Computed values

BLYP predicts that a neutral Mg vacancy (site 2 of 2) in TiMg7H16 [#225] (24-atom simulation cell) (remark: doubtful) has a spin polarisation of the electronic states near the Fermi level of 49.35 %. r²SCAN predicts that the (11-20) facet of PtSbSe [#156] (7.8 Å thin film) has a mean distance to the closest neighbouring atom of 2.526 Å, a distance between the top and bottom atomic planes of the slab of 6.819 Å and a shortest interatomic distance of 2.438 Å. DD-RSH-CAM gives a neutral Mo vacancy (site 2 of 2) in ordered W0.5Mo0.5S1.5Se0.5 [#44] (24-atom simulation cell) (remark: doubtful: the moment doesn't fit the electron count, so bands are partly filled on this k-mesh) a total spin magnetic moment of the cell of 1.5 Bohr magnetons and a largest single-site spin moment (m_max) of 0.200 Bohr magnetons. As measured, AlFe3 (Fm-3m) has an ordered moment of 2.14 μB (D03, for Fe, the other Fe site, not Fe1). TM gives AlFe3 [#225] a DOS near E_F (about ±0.4 eV) of 0.936 states/eV per atom, a spin polarisation of the electronic states near the Fermi level of -36.86 % and a largest single-site spin moment (m_max) of 2.339 Bohr magnetons. N12 predicts that the (010) facet of BiCuBaSe3 [#11] (6.2 Å thin film) has a theoretical bandgap of 0.99 eV. N12 gives a neutral In vacancy (site 2 of 6) in In6SSe8 [#8] (45-atom simulation cell) (remark: doubtful: the cells may differ in a second way, such as a distortion that only some of them made, so their differences needn't come from the stated change) a theoretical largest gap near E_F of 0.495 eV and a theoretical HOMO-LUMO energy gap ΔE_HL of 0.000 eV. DD-r2SCANH gives a Co atom occupying a Hf lattice site in tetragonal HfSrO3 (1-in-6 replacement) (remark: doubtful: the run may have ended in a false, metastable or unconverged electronic or spin state) a largest single-site spin moment (m_max) of 0.690 Bohr magnetons. PET-OMat-S (machine-learned potential) gives the (110) facet of SnCoRhTi [#216] (6.5 Å thin film) (remark: not the ground state) a surface energy per unit area of 1.36 J/m². r2SCAN+D3(BJ) gives Ta2Te2Se [#12] a volume per atom of 24.7 Å³/atom. r2SCAN+D3(BJ) gives an In atom occupying a Cd lattice site (site 1 of 2) in ordered Cd0.5Zn0.5Se0.75Te0.25 [#160] (1-in-8 replacement) (remark: doubtful: it includes the strain energy of another functional's geometry) a substitution energy E_sub of 1.03 eV. PBEsol+DMFT predicts that an In atom occupying a vanadium lattice site in B2 RuV (doped with 12.5% indium) has a highest long-lived on-site d-electron moment in the paramagnetic (PM) phase of 0.560 Bohr magnetons and an instantaneous d-shell moment (maximum over sites) of 1.930 Bohr magnetons. r²SCAN gives the (11-20) facet of InTiHfN [#164] (7.9 Å thin film) a mean distance to the closest neighbouring atom of 2.297 Å, a distance between the top and bottom atomic planes of the slab of 6.418 Å and a shortest interatomic distance of 1.969 Å. N12-SX predicts that the (11-20) facet of ordered In0.25Al0.75P0.5Sb0.5 [#160] (10.5 Å thin film) has a valence band maximum below the vacuum level of 5.25 eV. GGA-PBEsol gives a neutral Si vacancy (next to 1 Mo, 2 Nb, 5 Si and 2 W) in NbWMo2Si8 [I4/mmm] (24-atom cell) a DOS near E_F (about ±0.4 eV) of 0.409 states/eV per atom. MS0 predicts that Ta4SrO11 [#182] (remark: doubtful: it includes the strain energy of another functional's geometry) has a formation energy of -3.08 eV/atom. r²SCAN predicts that the (101) facet of Al4Cu2Fe [#139] (3.8 Å thin film) has a surface energy per unit area of 1.66 J/m². GGA-PBEsol predicts that a neutral La vacancy in MoLa2MgO6 [#148] (30-site supercell, all Δμ = 0 relative to the elemental phases) has a ΔE_f of 4.15 eV. GGA-PBEsol gives the (10-11) facet of Bi4Rh2Mg [#166] (7.7 Å thin film) a theoretical bandgap of 0.00 eV. DFT-LDA gives a N atom occupying an O lattice site (next to 3 Ni) in ZnNi3O7 [#148] (1-in-28 replacement) (remark: doubtful) a theoretical largest gap near E_F of 0.440 eV. SCAN predicts that the (110) facet of Al2SSe2 [#44] (10.8 Å thin film) has a valence band maximum below the vacuum level of 6.64 eV. In the lab, undoped SiO2 (P42/mnm) shows an optical gap of 8.75 eV (single crystal, 290 K, optical absorption threshold). r2SCAN+D3(BJ) gives a Na atom occupying a Si lattice site in stishovite (SiO2) (1-in-16 replacement) (remark: doubtful: the moment doesn't fit the electron count, so bands are partly filled on this k-mesh) a theoretical largest gap near E_F of 6.030 eV and a theoretical HOMO-LUMO energy gap ΔE_HL of 0.000 eV. AM05 predicts that ZrScS [#129] has a theoretical bandgap of 0.00 eV. r²SCAN predicts that neutral antisite Pd on the Si sublattice in PdTi8Si2Sb4 [#5] (30-atom simulation cell) has an average nearest-neighbor outward relaxation at the defect site of 0.059 Å and a maximum host-atom displacement of 0.093 Å. vdW-DF-cx predicts that the (100) facet of Al6PAs5 [#5] (17.9 Å thin film) has a valence band maximum below the vacuum level of 5.34 eV.